DFT results

trigonal ordered Mg0.5Zn0.5O in P3m1 / HSE06@PBE / theoretical band-gap energy: 3.46 eV; vs measured: Mg0.5Zn0.5O (alloy): band gap = 4.5 eV (film)
trigonal ordered In0.5Al0.25Ga0.25Te in P3m1 / HSE06@PBE / theoretical band-gap energy: 0.93 eV
wurtzite mercury selenide (11-20), 8.7 Å slab / hybrid DFT (HSE06) / theoretical band-gap energy: 1.47 eV; vs measured: bulk HgSe (F-43m): band gap = 0.0 eV (zero-gap material)
trigonal ordered In0.625Ga0.375Te0.25Se0.25S0.5 in P3m1 / r²SCAN+D3(BJ)-ATM / theoretical band-gap energy: 0.35 eV
tetragonal ordered Zn0.5Cd0.5O (110) in P4/mmm, 6.8 Å slab / DFT-PBEsol / theoretical band-gap energy: 0.00 eV
monoclinic Cd2Zn4S3Te3 in Cm / PBEsol0 / theoretical band-gap energy: 2.01 eV
rhombohedral ordered Cd0.2Zn0.8S (11-20) in R3m, 3.8 Å slab / DFT (r2SCAN) / theoretical band-gap energy: 3.03 eV; vs measured: Cd0.2Zn0.8S (alloy, F-43m): band gap = 3.25 eV (film, 190 nm, optical absorption)
trigonal Sr3ZrNb2O9 in P-3m1 / optB86b-vdW / theoretical band-gap energy: 0.00 eV
tetragonal RuPb2 (100) in P42/mnm, 13.5 Å slab / r²SCAN+SOC / theoretical band-gap energy: 0.00 eV
rhombohedral Ca2NI in R-3m / RPBE / theoretical band-gap energy: 2.34 eV
triclinic YLuNb2O8 in P1 / HSE06@PBE / theoretical band-gap energy: 4.89 eV
orthorhombic ordered Sc0.75In0.25N in Cmmm / hybrid DFT (HSE06) / theoretical band-gap energy: 1.83 eV
trigonal IrAsI in P3m1, 2D form, 3L / DFT-PBE / theoretical band-gap energy: 0.00 eV
gallium antimonide (GaSb), slab model of the (110) surface, film thickness ~9 Å / DFT-PBEsol / theoretical band-gap energy: 0.66 eV
rhombohedral BeGePAs (11-20) in R3m, 9.4 Å slab / BLYP (remark: doubtful: the gap is so narrow that the bands may be crossed or inverted) / theoretical band-gap energy: 0.10 eV
triclinic ordered Ba0.5Sr0.5Hf0.75Zr0.25O3 in P-1 / hybrid DFT (HSE06) / theoretical band-gap energy: 5.23 eV
NiAs-type magnesium telluride (10-10), 7.2 Å slab / DFT (r2SCAN) / theoretical band-gap energy: 2.01 eV; vs measured: bulk MgTe (F-43m): band gap = 3.67 eV (2 K)
MgZn3O4 in Pm / HSE06+D3(BJ) / theoretical band-gap energy: 3.00 eV; vs measured: MgZn3O4 (alloy, P63mc): band gap = 3.83 eV (film, optical absorption)
phenacite-type germanium nitride / B3LYP / theoretical band-gap energy: 3.99 eV
B3 aluminum arsenide (110), 10.0 Å slab / hybrid DFT (HSE06) / theoretical band-gap energy: 1.50 eV; vs measured: bulk AlAs (F-43m): band gap = 2.16 eV (approximate)
Ga4AlAs5 in Cm / PBE0@PBE / theoretical band-gap energy: 1.68 eV; vs measured: Al0.2Ga0.8As (alloy, F-43m): band gap = 1.7 eV (film, host layers of quantum well solar cell)
monoclinic HfPtSe4 in C2/m / PBE+D3(BJ) / theoretical band-gap energy: 0.16 eV
orthorhombic iron diboride (FeB2) in Pnma, (100) surface plane, 9.6 Å slab / vdW-DF-cx / theoretical band-gap energy: 0.00 eV
delafossite AgAlO2 in R-3m / DFT-PBE / theoretical band-gap energy: 1.56 eV; vs measured: band gap = 3.2 eV (3-layer polytype, powder, diffuse reflectance)
trigonal ordered InSe0.5S0.5 in P-3m1, 2D form, 2L / HSE06@PBE / theoretical band-gap energy: 1.89 eV
tetragonal Pb3SnTe3S in P4/mmm / DFT-PBE (remark: doubtful: the gap is so narrow that the bands may be crossed or inverted) / theoretical band-gap energy: 0.12 eV
SiO2 in P6222 / hybrid DFT (HSE06) / theoretical band-gap energy: 7.45 eV; vs measured: SiO2 (quartz, P3121): band gap = 9.0 eV (approximate)
hexagonal aluminum nitride (AlN) in P-6m2, 2D form, 3L / HSE06@PBE / theoretical band-gap energy: 3.49 eV; vs measured: bulk AlN (2H, P63mc): band gap = 6.2 eV (300 K)
trigonal NbSSe in P3m1, 2D form, 1-layer slab / PBE+D3(BJ) / theoretical band-gap energy: 0.00 eV
hexagonal Li2AgP (0001) in P63/mmc, 11.5 Å slab / DFT-PBE / theoretical band-gap energy: 0.00 eV
monoclinic BiSbTe3 in C2/m, 2D form, 1-layer slab / PBE0@PBE / theoretical band-gap energy: 1.83 eV
hexagonal MgMn6Sn6 in P6/mmm / r²SCAN+rVV10 / theoretical band-gap energy: 0.00 eV